DFT results

At the DD-RSH-CAM level, AgBrI2Sr (space group #5) shows a calculated lowest direct bandgap of 4.921 eV.
According to HSE, O2SSbY (space group #156) has a calculated lowest direct bandgap of 3.395 eV.
According to HSE, bismuth oxyselenide (space group #139) has a calculated lowest direct bandgap of 2.124 eV.
According to HISS, H6LaNaRu (space group #216) (sheared by +2.25% between the [001] and [110] axes) has a calculated lowest direct bandgap of 4.527 eV.
At the HSE level, galena (lead(II) sulfide) (space group #225) (uniaxial strain ∥ [110]: +0.5%) shows a calculated lowest direct bandgap of 0.867 eV, an E(ε) − E(0) of 0.138 meV per atom and a uniaxial stress σ (positive in tension) of 0.336 GPa. Experiment gives unstrained PbS (rocksalt, Fm-3m) a smallest direct gap of 0.41 eV (300 K).
According to DD-r2SCANH, hafnia (space group #12) has a calculated lowest direct bandgap of 7.804 eV. When HfO2 (monoclinic, P21/c) is measured, the smallest direct gap is 5.61 eV (powder, 300 K, diffuse reflectance).
At the r²SCAN level, CCuNSe (space group #160) (with the lattice vectors of CuCNS) shows a calculated lowest direct bandgap of 2.489 eV.
According to HSE, Ba2SrCaS4 (space group P2/m) has a calculated lowest direct bandgap of 3.162 eV.
According to HSE, Cl6CsSbZn (space group #149) has a calculated lowest direct bandgap of 4.324 eV.
At the HSE level, zirconium(IV) nitride (space group #12) shows a calculated lowest direct bandgap of 1.754 eV. In experiments on Zr3N4 (cubic Th3P4 type, I-43d), the band gap is 1.6 eV (direct; spectroscopy combined with theory, soft X-ray spectroscopy).
According to HSE12s, PtS2SnTe2 (space group #10) (uniaxial strain ∥ [100]: -1.2%) has a calculated lowest direct bandgap of 0.585 eV.
According to evGW0@r2SCAN, Sc8Se7S5 (space group C2) has a calculated lowest direct bandgap of 2.268 eV.
According to evGW0@r2SCAN, AsNO (space group #9) has a calculated lowest direct bandgap of 5.836 eV.
According to GLLB-SC, ZnPbSSe (space group P-6m2) has a calculated lowest direct bandgap of 0.869 eV.
At the WC level, ordered Ga0.75Al0.25P0.25As0.75 (space group #38) (biaxial ε∥ = +1.5%, (001) plane) shows a calculated lowest direct bandgap of 0.594 eV.
At the CAM-B3LYP level, GaAlNP (space group Pmc21) shows a calculated lowest direct bandgap of 3.954 eV.
According to LC-ωPBE, Ga4PAs2Sb (space group I-4) (-3% uniaxial strain along [110]) has a calculated lowest direct bandgap of 5.425 eV, an E(ε) − E(0) of 9.562 meV per atom and a uniaxial stress σ (positive in tension) of -4.627 GPa.
According to HSE12s+SOC, AgLiO2 (space group #53) has a calculated lowest direct bandgap of 3.026 eV.
At the evGW@r2SCAN level, AuC2N3 (space group #63) (biaxial ε∥ = -2.4%, (001) plane) shows a calculated lowest direct bandgap of 4.571 eV.
According to HSE, Ca4SSe3 (space group Cmmm) (-3.6% biaxial strain in the (001) plane) has a calculated lowest direct bandgap of 2.765 eV.
According to rVV10, PtS4Se2Sn2 (space group #12) (remark: doubtful: the gap is so narrow that the bands may be crossed or inverted) has a calculated lowest direct bandgap of 0.752 eV.
According to r²SCAN, magnesium hexafluorogermanate (space group #225) has a calculated lowest direct bandgap of 6.866 eV.
According to HSE, BaNbNO2 (space group P4mm) has a calculated lowest direct bandgap of 3.023 eV.
According to HISS+SOC, Ga2AlN2As (space group Cm) (remark: doubtful) has a calculated lowest direct bandgap of 0.667 eV.